Simulation summary

Li2CdPd (Fm-3m), neutral Pd vacancy, 32-atom cell
functional: WC
density of states within about 0.4 eV of the Fermi level: 0.330 states/eV per atom

orthorhombic TaW$_2$Si$_6$(0 0 1) surface (Fmmm, orthorhombic), 13.8 Å film
functional: DFT-PBE
density of states within about 0.2 eV of the Fermi level: 0.476 states/eV per atom

monoclinic ordered Ta$_{0.5}$Nb$_{0.5}$As$_{0.25}$P$_{0.75}$ (Cm, monoclinic), niobium-site hafnium (site 1 of 2), 16.7% Hf
functional: DFT-r2SCAN
lattice constant a: 12.05 Å
lattice constant b: 3.367 Å
lattice constant c: 6.738 Å
mean distance from the doped site to its 6 nearest neighbours: 2.594 Å
change in volume per atom: 0.966 %

hcp Cd
functional: SCAN
density of states within about 0.2 eV of the Fermi level: 0.198 states/eV per atom
mean Fermi velocity: 15.14 10⁵ m/s

orthorhombic ordered TaAs$_{0.5}$P$_{0.5}$ (Imm2, orthorhombic)
functional: DFT-PBEsol
lattice constant a: 3.349 Å
lattice constant b: 3.389 Å
lattice constant c: 11.45 Å
density: 11.96 g/cm³
mean distance to the nearest neighbour: 2.535 Å
shortest distance between two atoms: 2.506 Å

ZnSe, film with its surfaces parallel to the (10$\bar{1}$0) planes, about 14 Å thick, with Te for the outermost Se
functional: HSE06@PBE
computed smallest direct gap: 1.867 eV

orthorhombic InGa$_2$P$_3$(1 1 0) surface (Cmc2$_1$, orthorhombic), 11.7 Å film
functional: DFT-PBE
mean distance to the nearest neighbour: 2.381 Å
distance between the film's outermost nuclei: 11.17 Å
shortest distance between two atoms: 2.285 Å

γ-CsPbI$_3$(0 1 0) surface (Pnma, orthorhombic), 9.8 Å film
functional: WC
computed band gap: 2.78 eV

monoclinic ordered TiNiGe$_{0.5}$Si$_{0.5}$ (P2$_1$/m, monoclinic)
functional: DFT-r2SCAN
formation energy: -0.79 eV per atom

rhombohedral ordered In$_{0.5}$Al$_{1.5}$O$_3$ (R3, rhombohedral), aluminum-site zirconium (site 1 of 3), 1 in 12
functional: r²SCAN+rVV10+SOC
remark: doubtful: it includes the strain energy of another functional's geometry
substitution energy: 2.12 eV

Ga3AlO6 (Cm)
functional: PBE0@PBE
computed widest gap near the Fermi level: 4.911 eV
computed gap between filled and empty levels: 4.911 eV
experiment: Al0.5Ga1.5O3 (alloy, monoclinic beta, C2/m): band gap 5.15 eV (film, XPS energy loss onset)

orthorhombic ordered Hf$_{0.4}$Zr$_{0.2}$Ti$_{0.4}$N(0 1 0) surface (Imm2, orthorhombic), 8.8 Å film
functional: DFT-PBEsol
computed band gap: 0.00 eV

B2 RuAl, neutral vacant aluminum site, 32-atom cell, Al-rich
functional: DFT-PBEsol
formation energy: 4.58 eV

tetragonal ordered LiCl$_{0.5}$Br$_{0.5}$(1 1 0) surface (P4/mmm, tetragonal), 5.3 Å film
functional: HSE06@PBE
electron affinity: 1.43 eV

hexagonal NiMoP$_2$ (P6$_3$/mmc, hexagonal), neutral nickel self-interstitial, 32-atom cell
functional: DFT-PBEsol
density of states within about 0.4 eV of the Fermi level: 0.336 states/eV per atom

rocksalt TiN (Fm$\bar{3}$m, cubic)
functional: DFT-r2SCAN
density of states within about 0.4 eV of the Fermi level: 0.407 states/eV per atom

MnP-type NiSi (Pnma), (100) surface, 7.7 Å film
functional: DFT-PBEsol
work function: 4.90 eV
experiment: NiSi (Pnma): work function 4.82 eV

InGaAlN3 (P21), (100) surface, 9.8 Å film
functional: HSE06@PBE
computed band gap: 2.57 eV

alpha-Hf(10$\bar{1}$0) surface, 8.2 Å film
functional: DFT-PBEsol
density of states within about 0.2 eV of the Fermi level: 1.285 states/eV per atom

trigonal Pb$_6$SeTe$_5$ (P$\bar{3}$m1, trigonal)
functional: DFT-PBEsol
formation energy: -0.40 eV per atom

orthorhombic LaGaO$_3$ (Imma, orthorhombic)
functional: r²SCAN+D3(BJ)
volume: 11.7 Å³ per atom
experiment: LaGaO3 (Pnma): volume 11.74 Å³/atom (diffraction)

Nb, film with its surfaces parallel to the (001) planes, about 10 Å thick, with Ti for the outermost Nb
functional: DFT-PBEsol
mean distance to the nearest neighbour: 2.764 Å
height between the outermost atoms: 7.828 Å
distance from a replaced site to the nearest atom of the rest of the film: 2.737 Å

trigonal TiCrSe$_2$(10$\bar{1}$0) surface (P$\bar{3}$m1, trigonal), 9.5 Å film
functional: MACE-MPA-0 (machine-learned potential)
surface energy: 0.51 J/m²

trigonal ordered Sn$_{0.25}$Si$_{0.25}$Ge$_{0.5}$ (P3m1, trigonal)
functional: MACE-MPA-0 (machine-learned potential)
volume: 25.5 Å³ per atom